CsK2AsO4 (#121), P = 5 GPa | DD-RSH-CAM | calculated minimum direct band gap: 8.371 eV
LuVO4 (#13) | HSE06 | calculated minimum direct band gap: 3.532 eV [experiment: LuVO4 (I41/amd): band gap 3.76 eV (optical absorption)]
MgBeCd4Se2Te4 (#5), uniaxially strained by +2% along [010], zero transverse strain | PBE0 | calculated minimum direct band gap: 2.289 eV
MgHg3S4 (#156), [1-100]–[0001] shear strain: +6.75% | r²SCAN | calculated minimum direct band gap: 0.395 eV
wurtzite MgSe (P63mc), +0.75% uniaxial strain along [1-100] | ωB97X | calculated minimum direct band gap: 7.998 eV [experiment: unstrained MgSe (zinc blende, F-43m): band gap 4.05 eV (300 K)]
Sr2AuP (#160) | rMS-RPBEl | calculated minimum direct band gap: 0.793 eV
AlSiTe3 (#12), ε_biax = +0.5% in the (001) plane | evGW@r2SCAN | calculated minimum direct band gap: 2.070 eV
C2F6S (#11), P = 4 GPa | DD-r2SCANH | calculated minimum direct band gap: 9.677 eV
Al3PSb2 (#44), ε_biax = +4.5% in the (001) plane | PBEsol+D3 | calculated minimum direct band gap: 0.795 eV
CaB2HfO6 (#167), (0001) biaxial strain, ε∥ = -3.6%, ε⊥ = 0 | HSE06 | calculated minimum direct band gap: 7.027 eV
CsGeH3 (#160) | HLE17 | calculated minimum direct band gap: 2.726 eV
Ca3GeF2 (#63), constrained to the Ca3SnF2 lattice | r2SCAN+rVV10 | calculated minimum direct band gap: 1.032 eV
CdSc2S4 (#111), constrained to the CdAl2S4 lattice | GGA-PBEsol | calculated minimum direct band gap: 2.143 eV [experiment: unstrained CdSc2S4 (spinel, Fd-3m): band gap 2.3 eV]
ScZn2SbO6 (#146), uniaxially strained by +3.6% along [0001], zero transverse strain | DD-RSH-CAM | calculated minimum direct band gap: 5.618 eV
Ba3HfZrTiO9 (#156) | HSE06 | calculated minimum direct band gap: 4.364 eV
Sr2PbSe3 (#164) | vdW-DF3-opt1 | calculated minimum direct band gap: 1.679 eV